compound & symmetry & case & method & result & experiment \\
\hline
cubic Cl₃CsSn & - & on the r2SCAN+rVV10 structure & TASK & calculated least direct gap 1.56 eV & optical gap 2.83 eV (at room temperature, by diffuse reflectance, on a powder) \\
BaLa₂O₅Zn & I4/mcm, #140 & - & RPBE & electronic permittivity 4.74 & - \\
rock-salt PbTe & Fm-3m & - & OFR2 & volume 33.6 Å³ per atom & volume 29.18 Å³/atom (diffraction) \\
B₃Cr₅ & I4/mcm, #140 & - & HSEsol & volume 9.1 Å³ per atom & volume 9.18 Å³/atom (diffraction) \\